DFT results

## AgBa2Cu (R3m)
BEEF-vdW results
volume: 40.2 Å³ per atom

## ClI2Li3 (Imm2), -0.75% (001) biaxial strain
r²SCAN results
volume: 28.2 Å³ per atom

## In3As2 (R-3m)
r²SCAN results
density of states within about 0.2 eV of the Fermi level: 0.290 states/eV per atom

## CMo2Sn (P-6m2), at the lattice parameters of Mo2GaC
PBEsol+DMFT results
largest lasting moment of a d shell in the paramagnet: 0.123 μB
largest instantaneous moment of a d shell: 1.739 μB
mass enhancement of the quasiparticles: 1.106

## Co3Ga4Ti (P4/mmm)
HSE results
density of states within about 0.2 eV of the Fermi level: 0.235 states/eV per atom
shear modulus (Hill average): 102.1 GPa
Young's modulus (Hill average): 256.1 GPa
elastic constant C11: 310.9 GPa
elastic constant C12: 103.7 GPa
elastic constant C13: 123.5 GPa

## ClLiSeZn (R3m)
HSE results
remark: doubtful
hole mass (harmonic mean over directions): 0.372 m_e

## FeSb2 (Pnnm)
OFR2 results
volume: 19.4 Å³ per atom
measured: volume = 20.94 Å³/atom (diffraction)

## AsS2Sc3 (Immm)
SevenNet-0 (machine-learned potential) results
energy of formation: -1.73 eV per atom

## MgLaY (I4mm)
PET-OMat-S (machine-learned potential) results
bulk modulus: 32 GPa

## AlMg2Zn (P63/mmc)
HSE results
computed band gap: 0.00 eV

## Ta2WRu (Fm-3m)
GGA-PBEsol results
remark: without LO-TO splitting
top optical phonon: 209 cm⁻¹

## Au5CaZn (I-4m2)
PET-OMat-S (machine-learned potential) results
bulk modulus: 100 GPa